Calculated properties

1. Hf<sub>2</sub>Zr<sub>4</sub>TiVN<sub>4</sub> (space group Imm2): r²SCAN+SOC V/N 14.7 Å^3/atom
2. WIr<sub>2</sub> (space group Cmcm), on the lattice of WNi2: r2SCAN DOS near E<sub>F</sub> (about ±0.2 eV) 0.520 states/eV per atom, free-carrier plasma energy averaged over all directions 5.770 eV, mean ρ<sub>0</sub> × λ over crystal directions 8.964 10⁻¹⁶ Ω m²
3. WRu2Cu (space group Pmmm): r²SCAN+D3(BJ)-ATM DOS near E<sub>F</sub> (about ±0.2 eV) 0.463 states/eV per atom, mean magnitude of the group velocity on the Fermi surface 4.013 10⁵ m/s
4. MgZn<sub>2</sub>O<sub>3</sub> (space group I-4m2): SCAN calculated E<sub>g</sub>^dir 1.891 eV; vs expt.: MgZn2O3 (alloy, P63mc): band gap 3.99 eV (film, optical transmission)
5. TiGe (space group Pnma): v2-sregTM calculated energy band gap 0.00 eV
6. ordered Hf<sub>0.5</sub>Ti<sub>0.5</sub>SeTe (space group P2/m), +1% uniaxial strain along [010]: rVV10 V/N 27.2 Å^3/atom
7. ordered HgSe<sub>0.75</sub>Te<sub>0.25</sub> (space group R3m), -1.2% biaxial strain in the (11-20) plane: r2SCAN V/N 30.6 Å^3/atom
8. TiCoPtCu (space group F-43m): MACE-MPA-0 (machine-learned potential) enthalpy of formation -0.41 eV per atom